Simulation summary

With r2SCAN, we obtain for orthorhombic lithium selenogallate a Bader charge of Se of -1.00 e. Calculations on ZnKP in #187 with r2SCAN+rVV10 yield an energy of formation of -0.57 eV per atom. Calculations on VMgTlO₄ in #146 with an optimally tuned hybrid with spin-orbit coupling yield a computed band gap of 5.25 eV. With HSEsol, we obtain for Sn₂BiAgSe₄ in #160 a net moment of 0.00 μB per atom. With HSE06, we obtain for Al₂InSb₃ in #44 a computed least direct gap of 1.60 eV. Calculations on OsSc₂Gd₂Cl₄ in #15 with r2SCAN yield a net moment of 0.00 μB per atom. Calculations on Ra₂SiS₄ in #62 with r2SCANh yield a net moment of 0.00 μB per atom. With PBE, we obtain for TiV3 in P4/mmm a density of 5.79 g/cm³, an energy above competing phases of 81 meV/atom, a cohesive energy of 5.28 eV/atom and a states at Fermi level of 1.89 per eV per atom. With r2SCAN+U, we obtain for Co₃NaO₆ in #8 a net moment of 0.00 μB per atom. With HSE06, we obtain for FeNiOF₃ in #12 a band gap by HSE06 of 3.31 eV. Calculations on PdBeGa2 in Cmcm with r2SCAN yield a net moment of 0.00 μB per atom. Calculations on Mn₂EuKO₆ in #123 with r2SCAN yield a volume of 10.7 Å³ per atom. With PBE0, we obtain for disodium metasilicate in #36 a computed least direct gap of 6.75 eV, a density of 2.63 g/cm³ and an energy above competing phases of -46 meV/atom. When it is measured, the density is 2.614 g/cm³. With r2SCAN, we obtain for Cs2Mn3Te4 in Ibam a volume of 36.0 Å³ per atom. In the lab, it shows a volume of 35.18 Å³/atom (108 K, diffraction). With r2SCAN+U, we obtain for Li2V3O7 in P1 a largest atomic moment of 0.78 μB, a magnetisation of 0.00 T and a lead of parallel spins over the best other order of -3 meV per magnetic atom. Calculations on MnBe₂I₆ in #72 with r2SCAN+U+rVV10 yield a volume of 35.9 Å³ per atom. Calculations on Dy₄Se₇ in #115 with r2SCAN yield a volume of 24.0 Å³ per atom. Calculations on TbTl₄Te₅ in #12 with r2SCAN+rVV10 yield an energy of formation of -0.60 eV per atom. With r2SCAN+D3, we obtain for Bi₃Na₇O₁₀ in #12 a computed band gap of 1.22 eV. Calculations on Ir₆Mn₆Tc in #63 with r2SCAN yield a volume of 14.0 Å³ per atom. With r2SCAN, we obtain for CuRbO₂ in #63 a density of 3.87 g/cm³, an energy above competing phases of -81 meV/atom and a cohesive energy of 3.72 eV/atom. With r2SCAN+rVV10, we obtain for MoP₃S₂ in #164 a static permittivity of 11.0. Calculations on Pb₇NbSe₂ in #156 with r2SCAN yield an energy of formation of -0.32 eV per atom. Calculations on V2Pt in P4/nmm with PBE yield a density of 10.93 g/cm³, an energy above competing phases of 342 meV/atom, a cohesive energy of 5.57 eV/atom and a states at Fermi level of 1.50 per eV per atom. Calculations on epsilon-iron(III) oxide-hydroxide in #31 (double counting: following, kelvin: 600) with PBEsol+DMFT at 600 K, paramagnetic yield a paramagnet's gap by DMFT of 4.0 eV, a paramagnet's largest lasting local moment along one axis by DMFT of 4.7 μB and a largest instantaneous local moment along one axis by DMFT of 4.74 μB. Calculations on AgInTe2 in Cmmm with HSE06 yield a computed least direct gap of 0.72 eV. When AgInTe2 (I-42d) is measured, the smallest direct gap is 1.12 eV (300 K, absorption). Calculations on LuNaK₂F₆ in #87 with HSE06 yield a net moment of 0.00 μB per atom. With r2SCAN+U, we obtain for RhMnNa₃O₃F₂ in #156 a volume of 11.7 Å³ per atom. With r2SCAN, we obtain for Ti₃LiO₅ in #8 a lead of parallel spins over the best other order of -7 meV per magnetic atom. Calculations on Ga₆Pt₇Sc₄ in #160 with r2SCAN yield an energy of formation of -1.00 eV per atom. With r2SCAN+U+rVV10, we obtain for PdMnKBr₅ in #11 a density of 4.22 g/cm³ and an energy above competing phases of 50 meV/atom. With r2SCAN, we obtain for rhombohedral lanthanum gallium oxide in #167 an energy of formation of -2.96 eV per atom.